Simulation summary

| crystal | space group | method | calculated band gap E_g [eV] | lab value |
|---|---|---|---|---|
| KAl(SO4)2 | C2/m | HSE | 7.77 | - |
| monoclinic PbSnS3 | C2/m, no. 12 | G0W0 with spin-orbit coupling | 1.72 | PbSnS3 (orthorhombic, Pnma): band gap 1.05 eV |
| tetragonal CsCrCl3 | I4/mmm, no. 139 | r²SCAN | 1.32 | - |
| triclinic CaNbSe2 | P-1, no. 2 | HSE | 0.54 | - |
| orthorhombic Li5In2Al3S10 | C222, no. 21 | HSE | 3.94 | - |
| monoclinic Li3TlO2 | P2_1/m, no. 11 | r²SCANh | 1.69 | - |
| orthorhombic NaCl | Cmcm, no. 63 | r²SCAN | 5.37 | NaCl (Fm-3m): band gap 8.6 eV (298 K) |
| orthorhombic FeNiB2 | Pmc2_1, no. 26 | GGA-PBE | 0.00 | - |
| monoclinic MoO3 | Pm, no. 6 | HSE | 0.70 | MoO3 (Pnma): band gap 2.9 eV |
| Y13Ni2Al3 | Immm | r²SCAN | 0.00 | - |
| Li5GeN3 | Imm2 | evGW0 | 3.64 | - |
| hexagonal AcCl2F | P6_3/mmc, no. 194 | HSE | 6.23 | - |
| monoclinic Rb4Na15LiO10 | C2, no. 5 | r²SCAN | 2.50 | - |
| monoclinic SrHf(BO3)2 | P2_1/m, no. 11 | HSE | 5.84 | - |
| tetragonal RbAgS | P4/nmm, no. 129 | r²SCAN | 1.13 | - |
| ScAlAs2 | I-42d | r²SCANh | 2.16 | - |
| monoclinic AgBiCu2I6 | C2, no. 5 | HSE | 2.23 | AgBiCu2I6 (trigonal, cation-disordered, R-3m): band gap 2.06 eV (film, optical absorption) |
| orthorhombic TlBiO2 | Pmc2_1, no. 26 | HSE | 2.57 | - |
| trigonal Tl3InCl6 | P-3, no. 147 | HSEsol | 4.46 | - |
| orthorhombic AlP3O9 | Pnma, no. 62 | DD-r²SCANH | 11.30 | - |
| monoclinic Rb2Na3(N3)5 | C2/m, no. 12 | r²SCAN | 4.36 | - |
| cubic CsNbF3 | Pm-3m, no. 221 | r²SCAN | 1.80 | - |
| cubic KPtSb | P2_13, no. 198 | HSE | 0.00 | - |
| tetragonal BaTiN2 | P4/nmm, no. 129 | HSE | 1.80 | - |
| triclinic LiLu2NbO6 | P-1, no. 2 | HSE | 5.52 | - |
| hexagonal CaMg2AlN3 | P6_3/mmc, no. 194 | r²SCAN | 1.73 | band gap 3.54 eV (hexagonal layered, split Al site, powder, 300 K, diffuse reflection spectroscopy) |
| KAgCl3 | P21/c | HSEsol | 0.00 | - |
| triclinic H4POCl | P1, no. 1 | HSE | 5.14 | - |
| TlAgSe | P63/mmc | r²SCAN+rVV10 | 0.00 | - |
| trigonal CsLaAl4Si4 | P-3m1, no. 164 | r²SCAN | 0.00 | - |
| orthorhombic K2LiAlP2 | Ibam, no. 72 | r²SCAN | 2.28 | - |
| YZrF7 | Cmcm | r²SCAN | 6.59 | - |